At the r2SCAN level, calcium orthosilicate (P63mc) shows a volumetric mass density of 2.958 g cm⁻³, a mean distance to the closest neighbouring atom of 1.774 Å, a lattice parameter a of 5.452 Å, a length of lattice vector c of 7.513 Å and a minimum pair distance r_min around Ca sites of 2.021 Å. In the lab, it shows a density of 3.053 g/cm³ (α, single crystal, single-crystal diffraction) and a = 5.47, c = 7.23 Å (α, single crystal, single-crystal diffraction).
According to PBE, SiSn (P63mc) has a volumetric mass density of 4.369 g cm⁻³, a mean distance to the closest neighbouring atom of 2.623 Å, a lattice parameter a of 4.277 Å, a length of lattice vector c of 7.043 Å and a minimum pair distance r_min around Sn sites of 2.623 Å.
At the PBE level, ordered Ba0.5Sr0.5ZrSe3 (P-6m2) shows a volumetric mass density of 5.156 g cm⁻³, a mean distance to the closest neighbouring atom of 2.867 Å, a lattice parameter a of 7.155 Å, a length of lattice vector c of 6.401 Å and a mean distance between the selenium site and the 2 closest atoms of 2.690 Å.
At the PBE level, NaAgS (Pnma) (at 8 GPa) shows a volumetric mass density of 5.206 g cm⁻³, a mean distance to the closest neighbouring atom of 2.596 Å, a shortest bond length from Na to its first coordination sphere of 2.752 Å, a maximum first-shell bond length around sodium of 3.093 Å and a ΔV/V of -28.73 %.
At the PBEsol level, ordered Ba0.5Sr0.5PbO3 (P4/mmm) shows a volumetric mass density of 7.888 g cm⁻³, a mean distance to the closest neighbouring atom of 2.304 Å, a lattice parameter a of 6.028 Å, a length of lattice vector c of 4.259 Å and a mean distance between the lead site and the 6 closest atoms of 2.131 Å.
According to PBEsol, ordered Ge0.875Sn0.125S0.5Se0.5 (Cmmm) has a volumetric mass density of 5.320 g cm⁻³, a mean distance to the closest neighbouring atom of 2.707 Å, a lattice parameter a of 7.808 Å, a b of 15.57 Å, a length of lattice vector c of 5.499 Å and a mean distance between the germanium site and the 6 closest atoms of 2.746 Å.
According to PBE+D3(BJ), AsGaSe2Te (R3m) has a volumetric mass density of 6.065 g cm⁻³, a mean distance to the closest neighbouring atom of 2.684 Å, a lattice parameter a of 3.854 Å, a length of lattice vector c of 27.48 Å and a mean distance between the arsenic site and the 6 closest atoms of 2.728 Å.
According to PBE+D3(BJ), Bi2Sr2CdCu2O8 (I4/mmm) has a volumetric mass density of 7.395 g cm⁻³, a mean distance to the closest neighbouring atom of 2.158 Å, a lattice parameter a of 3.732 Å, a length of lattice vector c of 30.98 Å and a mean distance between the cadmium site and the 8 closest atoms of 2.463 Å.
According to PBE, cubic lead(II) titanate has a volumetric mass density of 8.050 g cm⁻³, a mean distance to the closest neighbouring atom of 2.149 Å, a lattice parameter a of 3.969 Å and a minimum pair distance r_min around Pb sites of 2.806 Å. Experiment gives it a = 3.97 Å (cubic). Experiment gives PbTiO3 (P4mm) a density of 7.9 g/cm³ (single crystal).
According to PBEsol, In3PAs2 (Imm2) has a volumetric mass density of 5.330 g cm⁻³, a mean distance to the closest neighbouring atom of 2.579 Å, a lattice parameter a of 4.259 Å, a b of 12.78 Å, a length of lattice vector c of 6.015 Å and a mean distance between the indium site and the 4 closest atoms of 2.607 Å.
At the PBE level, D03 Fe3Ga shows a volumetric mass density of 8.252 g cm⁻³, a mean distance to the closest neighbouring atom of 2.494 Å, a lattice parameter a of 5.759 Å and a mean distance between the gallium site and the 8 closest atoms of 2.494 Å. In experiments on it, a = 5.812 Å.
At the PBE level, KNaBiNbO6 (Pmmm) shows a volumetric mass density of 5.533 g cm⁻³, a mean distance to the closest neighbouring atom of 2.183 Å, a lattice parameter a of 4.109 Å, a b of 5.780 Å, a length of lattice vector c of 5.813 Å and a mean distance between the bismuth site and the 6 closest atoms of 2.099 Å.
According to PBEsol, InGa2N2Bi (P3m1) has a volumetric mass density of 7.481 g cm⁻³, a mean distance to the closest neighbouring atom of 2.134 Å, a lattice parameter a of 3.315 Å, a length of lattice vector c of 11.46 Å and a mean distance between the nitrogen site and the 4 closest atoms of 2.031 Å.
According to PBEsol, Al2GaBNAs3 (Amm2) has a volumetric mass density of 4.508 g cm⁻³, a mean distance to the closest neighbouring atom of 2.015 Å, a lattice parameter a of 3.595 Å, a b of 7.340 Å, a length of lattice vector c of 10.42 Å and a mean first-shell distance ⟨R⟩ for the As site of 2.095 Å.
At the LDA level, Zn5HgTe6 (P3m1) shows a volumetric mass density of 6.455 g cm⁻³, a mean distance to the closest neighbouring atom of 2.600 Å, a lattice parameter a of 4.276 Å, a length of lattice vector c of 21.01 Å and a mean distance between the zinc site and the 4 closest atoms of 2.601 Å.
According to PBEsol, NaLaSn2O6 (P4/mmm) has a volumetric mass density of 6.225 g cm⁻³, a mean distance to the closest neighbouring atom of 2.175 Å, a lattice parameter a of 4.021 Å, a length of lattice vector c of 8.173 Å and a mean distance between the tin site and the 6 closest atoms of 2.037 Å.